First-principles data

r2SCAN+rVV10 gives CdSbAt (P21/m) a Pugh's ratio B/G of 1.55, a longitudinal sound velocity of 2.08 km/s, a shear-wave speed cs of 1.22 km/s, an average sound velocity of 1.36 km/s, a Debye temperature θD of 119 K and a κL,min of 0.22 W/(m·K).

r2SCAN meta-GGA gives orthorhombic scandium tungstate a Pugh's ratio B/G of 1.41, a longitudinal sound velocity of 3.93 km/s, a shear-wave speed cs of 2.37 km/s, an average sound velocity of 2.62 km/s, a Debye temperature θD of 296 K and a κL,min of 0.69 W/(m·K).

r2SCAN meta-GGA gives Li4Zn(NH2)6 (C2221) a Pugh's ratio B/G of 1.38, a longitudinal sound velocity of 5.11 km/s, a shear-wave speed cs of 3.10 km/s, an average sound velocity of 3.43 km/s, a Debye temperature θD of 507 K and a κL,min of 1.6 W/(m·K).

r2SCAN+rVV10 predicts that the cesium protactinium plutonium selenide Cs3PaPu3Se8 (No. 166) has a Pugh's ratio B/G of 1.76, a longitudinal sound velocity of 2.98 km/s, a shear-wave speed cs of 1.70 km/s, an average sound velocity of 1.89 km/s, a Debye temperature θD of 171 K and a κL,min of 0.33 W/(m·K).

r2SCAN+rVV10 predicts that C13H21NaO4 (P1) has a Pugh's ratio B/G of 2.03, a longitudinal sound velocity of 3.85 km/s, a shear-wave speed cs of 2.10 km/s, an average sound velocity of 2.34 km/s, a Debye temperature θD of 338 K and a κL,min of 1.1 W/(m·K).

r2SCAN meta-GGA predicts that Ti2FeIr9 (P4/mmm) (remark: metallic, and in good metals electrons carry most of the heat) has a Pugh's ratio B/G of 1.79, a longitudinal sound velocity of 5.47 km/s, a shear-wave speed cs of 3.09 km/s, an average sound velocity of 3.44 km/s, a Debye temperature θD of 424 K and a κL,min of 1.1 W/(m·K).

r2SCAN meta-GGA gives the strontium platinum indium oxide Sr2PtInO6 (No. 14) a Pugh's ratio B/G of 2.70, a longitudinal sound velocity of 5.63 km/s, a shear-wave speed cs of 2.80 km/s, an average sound velocity of 3.14 km/s, a Debye temperature θD of 396 K and a κL,min of 1.1 W/(m·K).

r2SCAN meta-GGA gives LaZrPd2 intermetallic (No. 123) (remark: metallic, and in good metals electrons carry most of the heat) a Pugh's ratio B/G of 3.84, a longitudinal sound velocity of 3.95 km/s, a shear-wave speed cs of 1.74 km/s, an average sound velocity of 1.96 km/s, a Debye temperature θD of 210 K and a κL,min of 0.53 W/(m·K).

r2SCAN+rVV10 predicts that BaYCuTe2Se (No. 63) has a Pugh's ratio B/G of 1.62, a longitudinal sound velocity of 3.82 km/s, a shear-wave speed cs of 2.22 km/s, an average sound velocity of 2.46 km/s, a Debye temperature θD of 240 K and a κL,min of 0.49 W/(m·K).

r2SCAN meta-GGA gives the samarium cobalt germanide Sm3Co2Ge3 (No. 63) (remark: metallic, and in good metals electrons carry most of the heat) a Pugh's ratio B/G of 1.61, a longitudinal sound velocity of 4.49 km/s, a shear-wave speed cs of 2.62 km/s, an average sound velocity of 2.90 km/s, a Debye temperature θD of 318 K and a κL,min of 0.73 W/(m·K).

r2SCAN meta-GGA predicts that Sc6Pt5Ga (P2/m) (remark: metallic, and in good metals electrons carry most of the heat) has a Pugh's ratio B/G of 3.39, a longitudinal sound velocity of 4.26 km/s, a shear-wave speed cs of 1.96 km/s, an average sound velocity of 2.21 km/s, a Debye temperature θD of 251 K and a κL,min of 0.66 W/(m·K).

r2SCAN+U gives the barium vanadium fluoride BaVF4 (No. 63) a Pugh's ratio B/G of 2.29, a longitudinal sound velocity of 4.05 km/s, a shear-wave speed cs of 2.13 km/s, an average sound velocity of 2.38 km/s, a Debye temperature θD of 286 K and a κL,min of 0.75 W/(m·K).

r2SCAN meta-GGA gives the yttrium rhodium aluminum germanide Y2Rh4AlGe3 (No. 115) (remark: metallic, and in good metals electrons carry most of the heat) a Pugh's ratio B/G of 4.42, a longitudinal sound velocity of 4.97 km/s, a shear-wave speed cs of 2.07 km/s, an average sound velocity of 2.35 km/s, a Debye temperature θD of 269 K and a κL,min of 0.75 W/(m·K).

r2SCAN meta-GGA gives the titanium aluminum germanide Ti2AlGe3 (No. 38) (remark: metallic, and in good metals electrons carry most of the heat) a Pugh's ratio B/G of 1.36, a longitudinal sound velocity of 6.31 km/s, a shear-wave speed cs of 3.85 km/s, an average sound velocity of 4.25 km/s, a Debye temperature θD of 504 K and a κL,min of 1.2 W/(m·K).

r2SCAN meta-GGA gives KErW (No. 15) a Pugh's ratio B/G of 2.40, a longitudinal sound velocity of 4.71 km/s, a shear-wave speed cs of 2.44 km/s, an average sound velocity of 2.73 km/s, a Debye temperature θD of 346 K and a κL,min of 0.97 W/(m·K).

r2SCAN+rVV10 gives the cesium zinc oxide Cs4ZnO3 (No. 14) a Pugh's ratio B/G of 2.82, a longitudinal sound velocity of 2.83 km/s, a shear-wave speed cs of 1.39 km/s, an average sound velocity of 1.56 km/s, a Debye temperature θD of 158 K and a κL,min of 0.36 W/(m·K).

r2SCAN+rVV10 gives C4H7ON (No. 2) a Pugh's ratio B/G of 1.97, a longitudinal sound velocity of 4.02 km/s, a shear-wave speed cs of 2.21 km/s, an average sound velocity of 2.47 km/s, a Debye temperature θD of 371 K and a κL,min of 1.2 W/(m·K).

r2SCAN meta-GGA predicts that CuGeSbO5 (No. 15) has a Pugh's ratio B/G of 2.12, a longitudinal sound velocity of 5.86 km/s, a shear-wave speed cs of 3.15 km/s, an average sound velocity of 3.52 km/s, a Debye temperature θD of 459 K and a κL,min of 1.3 W/(m·K).

r2SCAN meta-GGA predicts that YZr2Cu4Si4 (Immm) (remark: metallic, and in good metals electrons carry most of the heat) has a Pugh's ratio B/G of 1.69, a longitudinal sound velocity of 6.33 km/s, a shear-wave speed cs of 3.64 km/s, an average sound velocity of 4.04 km/s, a Debye temperature θD of 483 K and a κL,min of 1.2 W/(m·K).

r2SCAN meta-GGA predicts that Li7Pb2 intermetallic (No. 164) (remark: metallic, and in good metals electrons carry most of the heat) has a Pugh's ratio B/G of 1.26, a longitudinal sound velocity of 3.39 km/s, a shear-wave speed cs of 2.10 km/s, an average sound velocity of 2.32 km/s, a Debye temperature θD of 261 K and a κL,min of 0.61 W/(m·K).

r2SCAN meta-GGA gives the strontium calcium hafnium oxide SrCaHf2O6 (No. 44) a Pugh's ratio B/G of 1.84, a longitudinal sound velocity of 6.34 km/s, a shear-wave speed cs of 3.56 km/s, an average sound velocity of 3.96 km/s, a Debye temperature θD of 498 K and a κL,min of 1.3 W/(m·K).

As measured, La2S3 (I-43d) has a Debye temperature of 320 K (calorimetric, adiabatic calorimetry). r2SCAN+rVV10 predicts that lanthanum(III) sulfide (No. 206) has a Pugh's ratio B/G of 3.18, a longitudinal sound velocity of 4.56 km/s, a shear-wave speed cs of 2.15 km/s, an average sound velocity of 2.42 km/s, a Debye temperature θD of 231 K and a κL,min of 0.51 W/(m·K).

r2SCAN meta-GGA predicts that the barium rhodium carbide Ba2RhC2 (No. 164) (remark: metallic, and in good metals electrons carry most of the heat) has a Pugh's ratio B/G of 4.44, a longitudinal sound velocity of 3.76 km/s, a shear-wave speed cs of 1.57 km/s, an average sound velocity of 1.77 km/s, a Debye temperature θD of 184 K and a κL,min of 0.47 W/(m·K).

r2SCAN meta-GGA gives SrIr2Ga9 intermetallic (No. 191) (remark: metallic, and in good metals electrons carry most of the heat) a Pugh's ratio B/G of 1.93, a longitudinal sound velocity of 4.32 km/s, a shear-wave speed cs of 2.39 km/s, an average sound velocity of 2.66 km/s, a Debye temperature θD of 298 K and a κL,min of 0.72 W/(m·K).